CaGa$_{2}$S$_{4}$ (calcium thiogallate) (No. 66) by DFT-r2SCAN (remark: without LO-TO splitting) -> highest Γ-point phonon frequency 414 cm⁻¹
α-quartz germania (No. 152), applied [1$\bar{1}$00]–[11$\bar{2}$0] shear of +6.75% by DFT-PBEsol (remark: without LO-TO splitting) -> highest Γ-point phonon frequency 904 cm⁻¹ [observed: unstrained GeO2 (P3121): highest zone-centre phonon = 960 cm⁻¹ (Raman)]
Mn$_{2}$P (dimanganese phosphide) (No. 140), applied [001]–[110] shear of +1.2% by PET-OMAD-S (machine-learned potential) (remark: without LO-TO splitting) -> highest Γ-point phonon frequency 549 cm⁻¹
F$_{4}$LiRh (No. 65), +2.4% [010] uniaxial strain by DFT-r2SCAN (remark: without LO-TO splitting) -> highest Γ-point phonon frequency 572 cm⁻¹
S$_{2}$Se$_{2}$SnTi (No. 6), under 4 GPa by r²SCAN+D3(BJ) (remark: without LO-TO splitting) -> highest Γ-point phonon frequency 346 cm⁻¹
IrNi$_{2}$Ru$_{3}$ (No. 156) by DFT-r2SCAN (remark: without LO-TO splitting) -> highest Γ-point phonon frequency 274 cm⁻¹
ZnHfF6 (R-3), on the lattice of ZnTiF6 by r²SCAN+D3(BJ) (remark: without LO-TO splitting) -> highest Γ-point phonon frequency 650 cm⁻¹
Ba$_{2}$CdF$_{2}$Te$_{2}$ (No. 115), lattice parameters set to Ba$_{2}$ZnTe$_{2}$F$_{2}$ values by PBE0 (remark: without LO-TO splitting) -> highest Γ-point phonon frequency 267 cm⁻¹
BiO$_{6}$ScSr$_{2}$ (No. 148) by DFT-r2SCAN (remark: without LO-TO splitting) -> highest Γ-point phonon frequency 714 cm⁻¹
BeHgS$_{3}$Zn (No. 44) by PET-OMat-S (machine-learned potential) (remark: without LO-TO splitting) -> highest Γ-point phonon frequency 525 cm⁻¹
N$_{2}$NbY (No. 194), ε$_{biax}$ = +4.5% in the (0001) plane, all other strains zero by DFT-PBEsol (remark: without LO-TO splitting) -> highest Γ-point phonon frequency 610 cm⁻¹
AgPd$_{5}$V$_{2}$ (No. 139) by SevenNet-l3i5 (machine-learned potential) (remark: not the ground state; without LO-TO splitting) -> highest Γ-point phonon frequency 243 cm⁻¹